| compound | symmetry | method | calculated smallest direct gap [eV] | observed |
|---|---|---|---|---|
| wurtzite CdTe | P63mc | GGA-PBEsol | 0.715 | CdTe (P63mc): band gap = 1.47 eV (film, UV-Vis absorption) |